Compound & Symmetry & System & Theory & Remark & Result & experiment \\
\hline
Al$_2$O$_3$ & Pnnm, no. 58 & - & GGA-PBE & - & lowest zone-centre optic mode frequency (negative when imaginary) 56.55 1/cm; ε$_∞$ (isotropic average) 2.536; zero-frequency electronic refractive index (directional average) 1.593 & Al2O3 (phase not stated): electronic permittivity 3.1 (from n squared); Al2O3 (sapphire, R-3c): refractive index 1.762 (mean index) \\
InB$_3$O$_6$ & C2, no. 5 & - & GGA-PBE & - & lowest zone-centre optic mode frequency (negative when imaginary) 127.6 1/cm & - \\
PbSnF2Cl2 & P4mm & - & DFT-LDA & - & cell volume per atom 19 A^3/atom & - \\
WFe$_2$Al & Fm-3m, no. 225 & - & GGA-PBEsol & not the ground state & N(E) within ~0.2 eV of E$_F$ 0.787 states/eV per atom; mean Fermi speed 1.902 10⁵ m/s; near-E$_F$ spin polarization 86.88 %; maximum spin magnetic moment on a single atom 0.504 μ_B & - \\
BiSbSe2Te & R3m & - & DFT-LDA & - & Hill shear modulus 27.76 GPa; VRH Young's modulus 69.18 GPa; single-crystal elastic constant C11 96.17 GPa; single-crystal elastic constant C12 25.70 GPa; single-crystal elastic constant C13 30.33 GPa & - \\
LaYAl$_2$O$_6$ & R32, no. 155 & +2.4% biaxial strain in the (0001) plane, other dimensions held & GGA-PBE & - & strain energy 17.14 meV/atom; average in-plane stress (tensile positive) 10.44 GPa & - \\
ordered FeSn$_{0.5}$Si$_{0.5}$ & P-6m2, no. 187 & - & MACE-MPA-0 (machine-learned potential) & - & single-crystal elastic constant C44 66.25 GPa; Poisson's ratio (Hill) 0.275; speed of sound (longitudinal, polycrystalline) 5.498 km/s; polycrystalline transverse sound velocity 3.063 km/s; Debye temperature from elastic constants 411.5 K & - \\
Ti$_3$VS$_8$ & P2/m, no. 10 & on the lattice of Hf3VS8 & DFT-LDA & - & N(E) within ~0.4 eV of E$_F$ 0.462 states/eV per atom; near-E$_F$ spin polarization 42.89 %; maximum spin magnetic moment on a single atom 0.981 μ_B & - \\
Rb2CsScF6 & I4/m & +2.4% biaxial strain in the (110) plane & GGA-PBEsol & - & strain energy 3.783 meV/atom; average in-plane stress (tensile positive) 1.393 GPa & - \\
ZnWO$_3$ & R-3c, no. 167 & - & GGA-PBE & - & cell volume per atom 11 A^3/atom & - \\
orthorhombic CaCl2 & Pnnm & - & PET-OMAD-S (machine-learned potential) & - & cell volume per atom 28 A^3/atom & volume 28.09 Å³/atom (diffraction) \\
ordered Hg$_{0.4}$Zn$_{0.6}$Se$_{0.2}$Te$_{0.8}$ & Imm2, no. 44 & +3% biaxial strain in the (001) plane & DFT-LDA & - & cell volume per atom 29 A^3/atom & - \\
Zr$_3$NbC$_4$ & R-3m, no. 166 & +1% biaxial strain in the (0001) plane & PET-OMAD-S (machine-learned potential) & - & cell volume per atom 12 A^3/atom & - \\
LaY$_3$O$_6$ & Cm, no. 8 & +0.8% uniaxial strain along [001] & GGA-PBEsol & doubtful & electron band mass 1.03 m_e & - \\
Mg$_2$HfSnO$_6$ & I4/m, no. 87 & - & GGA-PBE & - & electron band mass 0.30 m_e & - \\
Cr$_2$OSeCl$_2$ & Pmm2, no. 25 & - & rev-vdW-DF2 & - & theoretical density 4.022 g/cc; average nearest-neighbour interatomic distance 2.243 Å; lattice constant a 3.276 Å; lattice parameter b 4.788 Å; c-axis length 7.105 Å; avg. NN distance at the Cl site (2 neighbors) 2.370 Å & - \\
Hf2W & Cmmm & - & GGA-PBEsol & - & E$_{form}$ 0.2 eV/atom & - \\
ordered Sn$_{0.375}$Si$_{0.125}$Ge$_{0.5}$ & P3m1, no. 156 & - & r2SCAN+rVV10 & - & N(E) within ~0.2 eV of E$_F$ 0.162 states/eV per atom & - \\
W$_2$AgPt & Pmm2, no. 25 & - & PET-OMat-S (machine-learned potential) & without LO-TO splitting & highest optical phonon frequency at Γ 201 1/cm & - \\
PdNiGeSi & Pmc2$_1$, no. 26 & +2% biaxial strain in the (001) plane, other dimensions held & DFT-LDA & - & N(E) within ~0.2 eV of E$_F$ 0.312 states/eV per atom & - \\
ordered Sb$_2$S$_{1.5}$Te$_{1.5}$ & C2/m, no. 12 & +0.75% biaxial strain in the (100) plane & MACE-MPA-0+D3(BJ) (machine-learned potential) & - & cell volume per atom 29 A^3/atom & - \\
NbOI$_2$ & C2, no. 5 & - & PBE+D3(BJ) & - & cell volume per atom 27 A^3/atom & - \\
MgZnO2 & R-3m & +0.8% biaxial strain in the (0001) plane & HSE06@PBE & - & calculated minimum direct band gap 4.782 eV & MgZnO2 (alloy, P63mc): band gap 4.5 eV (film) \\
NaTlZn$_2$F$_6$ & Pmm2, no. 25 & - & SevenNet-0 (machine-learned potential) & - & lowest zone-centre optic mode frequency (negative when imaginary) 59.10 1/cm & - \\